TaNb2C3 (P-3m1) (+3.6% uniaxial strain along [0001], other dimensions held) was studied in LDA, where its density of states within about 0.2 eV of the Fermi energy equals 0.354 states/eV per atom. TiSi3O8 (C2) was studied in SevenNet-l3i5+D3(BJ) (machine-learned potential), where its enthalpy of formation equals -2.82 eV/atom. Within PBE+D3(BJ), In2SeS (P-6m2) (at 1 GPa) is found to have a volume strain ε_V of -3.196 %. Within PBEsol+D3(BJ), MgCdZn2O4 (Amm2) (+2.4% biaxial strain in the (001) plane) is found to have a m_h* (harmonic average over directions) of 0.461 m_0. α-Cr was studied in r²SCAN (remark: doubtful), where its density of states within about 0.2 eV of the Fermi energy equals 0.609 states/eV per atom, its average Fermi velocity equals 5.674 10⁵ m/s, its Hill shear modulus equals 142.3 GPa, its E_Hill equals 366.4 GPa, its single-crystal elastic constant C11 equals 569.5 GPa and its single-crystal elastic constant C12 equals 145.1 GPa. Experimentally, it has a shear modulus of 115 GPa (polycrystal, 298 K), a Young's modulus of 279.1 GPa (293 K), a C11 of 339.8 GPa (bcc, 298 K) and a C12 of 67 GPa (bcc). P-AuBr (+1.6% biaxial strain in the (001) plane) was studied in PBE+D3(BJ), where its lattice strain perpendicular to the (001) planes equals -2.081 %. Within PBEsol, CoNi3Cu2Sn2 (Pm) is found to have a net magnetic moment μ of 0.05 μB/atom. Within PBEsol, hcp Zn (P6_3/mmc) is found to have a V/N of 14.2 Å³/atom. Experiment gives it a volume of 15.21 Å³/atom (diffraction). Ta2Se5 (Cmmm) was studied in PET-MAD-S 1.6 (machine-learned potential), where its enthalpy of formation equals -0.51 eV/atom. Within PET-MAD-S 1.6+D3(BJ) (machine-learned potential), alpha-quartz GeO2 (P3121) (+2.4% biaxial strain in the (0001) plane) is found to have a strain energy of 3.347 meV atom⁻¹ and a mean in-plane normal stress in the tension-positive convention of 1.617 GPa. rutile SnO2 (P4_2/mnm) was studied in MACE-MPA-0 (machine-learned potential), where its energy relative to the P3221 phase equals -341.0 meV atom⁻¹. Within MACE-MPA-0 (machine-learned potential), In2GaAs3 (P3m1) (on the lattice of In2GaP3) is found to have an incompressibility of 86 GPa.